DFT results

At the optB88-vdW level, Li₅AgO₂S (space group P4/mmm) shows a V/N of 13.6 Å^3/atom.
At the revPBE level, Sc₃GaN₄ (space group Pm) (remark: doubtful: it includes the strain energy of another functional's geometry) shows a formation enthalpy of -1.25 eV per atom.
According to bond-order (force field), Cd₄Se₃Te (space group P3m1) (+1.5% uniaxial strain along [0001]) has a V/N of 29.2 Å^3/atom.
According to GW (G0W0@PBE), cubic perovskite lead metastannate (space group Pm3̄m) (started as Pm-3m) has a computed band gap Eg of 2.64 eV. When PbSnO3 (Fd-3m) is measured, the band gap is 2.8 eV (powder, UV-vis diffuse reflectance).
At the r2SCAN level, AlInGa₂O₆ (space group P3̄m1) (remark: doubtful) shows a directionally averaged hole effective mass (harmonic mean) of 1.810 m_e.
At the GW (G0W0@PBE) level, Zn₂AsI (space group P3m1) shows a computed band gap Eg of 1.03 eV.
At the r2SCAN level, Cu₂InScO₄ (space group P3̄m1) (remark: without LO-TO splitting) shows a maximum zone-center phonon frequency (no LO-TO splitting) of 737 cm⁻¹.
According to r2SCAN, MgCdZn₂O₄ (space group Pm) (+1.5% shear strain between [100] and [010]) has a directionally averaged hole effective mass (harmonic mean) of 0.724 m_e, an elastic strain energy of 0.252 meV atom⁻¹ and a shear component of the stress tensor of 0.449 GPa.